Simulation summary

At the PBEsol0 level, rhombohedral RuAgF$_6$ (R$\bar{3}$) (uniaxially strained by -1.2% along [0001]) shows a net magnetization of 0.38 μ_B/atom.

According to WC, Co5Ru4 (I4/mmm) (on the lattice of Co5Pt4) has a net magnetization of 0.72 μ_B/atom.

At the r2SCAN level, tetragonal FeNi$_4$Zn$_3$ (P4/mmm) shows a net magnetization of 0.48 μ_B/atom.

At the SCAN+rVV10 level, L10 CoPt (P4/mmm) shows a net magnetization of 1.19 μ_B/atom. In the lab, it shows a net moment of 1.2 μB/atom.